When LiPd7 in Fm-3m, no. 225 is calculated with DFT (PBE), the atomic volume is 15.0 Å³/atom.

We ran SCAN on antifluorite lithium oxide and found that its atomic volume is 8.2 Å³/atom. In experiments on Li2O (Fm-3m), the volume is 8.23 Å³/atom (diffraction).

We ran r2SCAN meta-GGA on ZnO in F-43m (-2% biaxial strain in the (001) plane) and found that its atomic volume is 11.7 Å³/atom. In experiments on unstrained ZnO (P63mc), the volume is 11.90 Å³/atom (293 K, diffraction).

We ran PET-OMat-S (machine-learned potential) on CdP2O6 in P-31m and found that its atomic volume is 10.1 Å³/atom. In the lab, CdP2O6 (C2/c) shows a volume of 13.41 Å³/atom (296 K, diffraction).

When cadmium telluride (+3% biaxial strain parallel to (001)) is calculated with Stillinger-Weber (force field), the atomic volume is 35.5 Å³/atom. Experiment gives unstrained CdTe (F-43m) a volume of 34.01 Å³/atom (diffraction).

We ran PBE+D3(BJ) on zinc telluride and found that its atomic volume is 28.2 Å³/atom. In experiments on it, the volume is 28.22 Å³/atom (diffraction).

When cubic Laves phase LaPt2 is calculated with DFT (PBEsol), the atomic volume is 19.4 Å³/atom. As measured, it has a volume of 19.58 Å³/atom (diffraction).

We ran PET-MAD-S 1.6 (machine-learned potential) on C15 LaRh2 in Fd-3m, no. 227 and found that its atomic volume is 18.8 Å³/atom. Experimentally, LaRh2 (Fd-3m) has a volume of 18.63 Å³/atom (diffraction).

When AlB3N4 in P-43m, no. 215 is calculated with DFT (PBEsol), the atomic volume is 7.0 Å³/atom.

When D022 NbPd3 in I4/mmm is calculated with PBE+rVV10L, the atomic volume is 15.4 Å³/atom. In the lab, NbPd3 (I4/mmm) shows a volume of 15.01 Å³/atom (diffraction).

We ran DFT-LDA on CaMg2Bi2 in P-3m1 and found that its atomic volume is 28.4 Å³/atom. Experiment gives CaMg2Bi2 (P-3m1) a volume of 29.76 Å³/atom (diffraction).

When cubic antiperovskite Sr3NBi is calculated with LAK, the atomic volume is 29.5 Å³/atom.

When B2 YZn in Pm-3m is calculated with DFT (PBEsol), the atomic volume is 21.8 Å³/atom. As measured, it has a volume of 22.90 Å³/atom (diffraction).

We ran DFT (PBEsol) on NbWMo2 in Fm-3m, no. 225 and found that its atomic volume is 15.9 Å³/atom.

We ran PET-OMAD-S (machine-learned potential) on Ti4Fe3Re in Im-3m, no. 229 and found that its atomic volume is 13.1 Å³/atom.

When vacancy-ordered double perovskite cesium hexachlorostannate (+1% biaxial strain parallel to (001)) is calculated with r2SCAN meta-GGA, the atomic volume is 32.1 Å³/atom. Experimentally, unstrained Cs2SnCl6 (Fm-3m) has a volume of 30.78 Å³/atom (diffraction).

We ran CHGNet 0.3.0 (machine-learned potential) on zinc-blende AlAs in F-43m (+0.75% biaxial strain in the (110) plane) and found that its atomic volume is 23.7 Å³/atom. Measurements on unstrained AlAs (F-43m) find a volume of 22.67 Å³/atom (diffraction).

We ran PET-OMAD-S (machine-learned potential) on osmium ditelluride in Pa-3, no. 205 and found that its atomic volume is 22.0 Å³/atom. Measurements on OsTe2 (Pa-3) find a volume of 21.81 Å³/atom (diffraction).

When NaNbO2 in P63/mmc is calculated with DFT-LDA, the atomic volume is 10.4 Å³/atom. As measured, it has a volume of 11.01 Å³/atom (diffraction).

When fcc Ir in Fm-3m is calculated with SCAN, the atomic volume is 13.6 Å³/atom. In the lab, Ir (Fm-3m) shows a volume of 14.15 Å³/atom (diffraction).

When B1 magnesium sulfide (pressurized to 15 GPa) is calculated with PET-OMAD-S (machine-learned potential), the atomic volume is 15.0 Å³/atom. Experimentally, MgS (Fm-3m) at ambient pressure has a volume of 17.61 Å³/atom (diffraction).

We ran PET-OMat-S (machine-learned potential) on VMoN2 in Pmm2, no. 25 and found that its atomic volume is 9.4 Å³/atom.

When Au in Im-3m is calculated with DFT (PBEsol) (remark: doubtful), the atomic volume is 17.0 Å³/atom. In experiments on Au (Fm-3m), the volume is 16.88 Å³/atom (293 K, diffraction).

When zinc-blende GeC in F-43m is calculated with DFT-LDA, the atomic volume is 11.6 Å³/atom.

When boron nitride in F-43m, no. 216 (-1.2% axial strain in the [110] direction) is calculated with DFT-LDA, the atomic volume is 5.7 Å³/atom. In experiments on unstrained BN (F-43m), the volume is 5.91 Å³/atom (diffraction).

When BGaP2 in R3m is calculated with r2SCAN meta-GGA, the atomic volume is 15.8 Å³/atom.

We ran SCAN on HgInO2 in P6_3/mmc, no. 194 and found that its atomic volume is 15.9 Å³/atom.

When 4H diamond (carbon) in P6_3/mmc, no. 194 is calculated with PET-OMAD-S (machine-learned potential), the atomic volume is 5.6 Å³/atom. Experiment gives C (Fd-3m) a volume of 5.67 Å³/atom (303 K, diffraction).

When titanium nitride is calculated with DFT (PBE), the atomic volume is 9.6 Å³/atom. In the lab, TiN (Fm-3m) shows a volume of 9.49 Å³/atom (diffraction).

When TiW2Al in P4/mmm, no. 123 is calculated with PET-OMAD-S (machine-learned potential), the atomic volume is 15.4 Å³/atom.

We ran PET-OMAD-S (machine-learned potential) on Li7Zn in P-6m2, no. 187 and found that its atomic volume is 17.6 Å³/atom.

We ran DFT (PBE) on NiAs-type IrSn in P6_3/mmc, no. 194 (-1.6% biaxial strain parallel to (0001)) and found that its atomic volume is 19.5 Å³/atom. In the lab, unstrained IrSn (P63/mmc) shows a volume of 19.05 Å³/atom (diffraction).